DFT results

| formula | symmetry | system | experimental value | functional | remark | result |
|---|---|---|---|---|---|---|
| caesium cadmium bromide | Pnma | - | CsCdBr3 (P63mc): volume 34.87 Å³/atom (293 K, diffraction) | r2SCAN+rVV10 | - | volume per atom 33 Å3/atom |
| V₃WO₄(PO₄)₄ | P2 | - | - | r2SCAN+rVV10 | - | volume per atom 11 Å3/atom |
| Fe13Ni3 | Amm2 | - | - | r2SCAN meta-GGA | - | ρ 8.07 g/cm^3; signed distance to the hull of all other phases (positive above) 15 meV atom⁻¹; cohesive energy 4.70 eV/atom; Fermi-level density of states 0.67 per eV per atom |
| Ba₃Er₂O₅Br₂ | I4/mmm | - | - | HSE06 hybrid DFT | 4f levels left out | theoretical E_gap 5.2 eV |
| Nb₃V(0 1 0) | Cmcm | - | - | r2SCAN meta-GGA | - | O adsorption energy (r2SCAN) -2.692 eV |
| ScZr₃N | Pm3̄m | - | - | r2SCAN meta-GGA | - | average vacancy-set energy 2.47 eV |
| SrCu₂GeSe₄ | Ama2 | - | - | r2SCAN meta-GGA | - | shear modulus G 25 GPa; tensile modulus 64 GPa |
| DyCd₃ | Cmcm | - | - | r2SCAN meta-GGA | 4f levels left out | theoretical E_gap 0.0 eV |
| YBO₂Se | Cmc2₁ | - | - | HSE06 hybrid DFT | - | magnetic moment 0.0 μ_B/atom |
| Co₄GaGe₃ | R3 | - | - | DFT (PBEsol) | - | shear modulus G 83 GPa; tensile modulus 217 GPa |
| CaAl2Si2-type BaCd₂As₂ | - | - | band gap 0.4 eV (CaAl2Si2-type trigonal, ceramic, four-probe electrical resistivity versus temperature) | r2SCAN meta-GGA | - | theoretical minimum direct energy gap 0.72 eV |
| tetragonal BaGd₂Mn₂O₇ | P4₂/mnm | - | - | r2SCAN meta-GGA | the magnetic order is undecided | maximum local magnetic moment 6.83 μB; volume magnetization μ0M 0.00 T; abs(P(EF)) 0.00 %; E(lowest non-FM order) − E(FM) -7 meV per magnetic atom |
| Sr₂CaRh | Cmcm | - | - | r2SCAN meta-GGA | - | formation energy -0.2 eV/atom |
| ZrCoCu | Imma | - | - | r2SCAN meta-GGA | - | ρ 8.22 g/cm^3; signed distance to the hull of all other phases (positive above) 117 meV atom⁻¹; cohesive energy 4.90 eV/atom; Fermi-level density of states 0.68 per eV per atom |
| CaZn7O8 | P3m1 | (21-30) surface | - | r2SCAN meta-GGA | - | surface energy γ 1.0 J m-2 |
| Zr₂NiAs₂(112̄8) | P6₃/mmc | no spin | - | r2SCAN meta-GGA | - | surface energy γ 1.4 J m-2 |